DFT results

Crystal, Space group, System, Theory, Remark, Result, observed
WIrO4, #14, "(001) surface plane, 5.2 Å slab", DFT-PBE, -, calculated band gap 0.00 eV, -
GeZrO4, #65, "(100) surface plane, 9.9 Å slab", HSE06@PBE, -, calculated smallest valence-to-conduction band gap at the same k-point 2.207 eV, -
Zn5SeTe4, #44, -, DFT-PBEsol, -, unit-cell parameter a 4.227 Å; b 21.12 Å; c-axis lattice parameter 5.955 Å; density 5.723 g cm⁻³; average nearest-neighbor distance 2.551 Å; shortest nearest-neighbor distance 2.453 Å, -
B1 ZrN, -, "(001) surface plane, 20.5 Å slab", optB86b-vdW, -, E_vac − EF 2.54 eV, ZrN (Fm-3m): work function 3.9 eV
InSb, #123, -, DFT-PBE, -, DOS near EF (about ±0.4 eV) 0.581 states/eV per atom, -
beta-ZrNCl, -, "neutral O at an interstitial site, 24-atom simulation cell, with respect to the elemental phases", DFT (LDA), doubtful: it includes the strain energy of another functional's geometry, formation enthalpy 0.19 eV, -
SnSiGe2, #31, "In substitutional on Sn, 1 of 8 replaced", DFT-r2SCAN, -, DOS near EF (about ±0.4 eV) 0.092 states/eV per atom, -
MgCdGa4O8, #216, -, DFT (LDA), -, E_form -2.24 eV atom⁻¹, -
SnPtSSe3, #12, "nanosheet, 1 monolayer", DFT-PBE, doubtful, EA 4.58 eV, -
Ga3PSb2, #119, "(100) surface plane, 4.2 Å slab", PBEsol+D3, -, ionization energy 4.78 eV, -
LiAgF2, #31, "(100) surface plane, 9.4 Å slab", SCAN, -, calculated smallest valence-to-conduction band gap at the same k-point 1.937 eV, -
NaBH4, #137, "(001) surface plane, 5.8 Å slab", DFT-r2SCAN, doubtful: it includes the strain energy of another functional's geometry, surface energy 0.18 J/m², -
Ti2SiGe, -, "(100) thin film, ~7 Å thick, indexed on the ordered crystal's axes, outermost Ti replaced by V", DFT (LDA), -, DOS near EF (about ±0.2 eV) 0.854 states/eV per atom; spin polarization P close to the Fermi level 14.98 %; largest atomic spin magnetic moment 0.791 Bohr magnetons, -
Rb2CdI3Cl, #71, -, DFT-PBEsol, -, average I nearest-neighbor distance 2.926 Å, -
HfTa2C3, P2/m, "neutral C vacancy (site 3 of 4), 24-atom cell", DFT-PBEsol, -, mean radial displacement of the defect's first coordination shell (positive outward) 0.047 Å; maximum host-atom displacement 0.083 Å, -
body-centered cubic Na, -, -, DFT-PBE, -, atomic volume 36.5 A^3/atom, "volume 37.71 Å³/atom (5 K, diffraction)"
VRuN, #119, "(100) surface plane, 8.1 Å slab", DFT-PBE, -, E_vac − EF 4.19 eV, -
Hg6SeTe5, #8, "(010) surface plane, 13.7 Å slab", PBE+D3, -, ionization energy 4.76 eV, -
GeBi2Te4, #166, "nanosheet, N = 2 layers", DFT-HSE06, -, calculated smallest valence-to-conduction band gap at the same k-point 0.981 eV, bulk GeBi2Te4 (R-3m): band gap 0.2 eV
GeSi11, #156, "neutral Ge self-interstitial, 48-atom host supercell, Si-rich regime", MS2, doubtful: it includes the strain energy of another functional's geometry, formation enthalpy 3.09 eV, -
HfGeZrTiO8, #6, -, DFT-r2SCAN, -, directional harmonic mean hole mass ⟨1/mh*⟩⁻¹ 1.828 m0, -
Li6GeMoO8, #3, "neutral Mo-on-Li antisite (site 5 of 6), 32-site supercell", DFT-PBE, -, mean radial displacement of the defect's first coordination shell (positive outward) -0.058 Å; maximum host-atom displacement 0.265 Å, -
CoNi2Al3, #11, -, DFT-PBEsol, -, unit-cell parameter a 4.935 Å; b 4.019 Å; c-axis lattice parameter 7.009 Å; density 6.146 g cm⁻³; average nearest-neighbor distance 2.453 Å; lattice angle β of the conventional cell 90.37 °, -
In2AlGaAs3Sb, Pm, "neutral In-on-Sb antisite, 32-atom cell, from the pure elements", DFT-r2SCAN, -, formation enthalpy 1.35 eV, -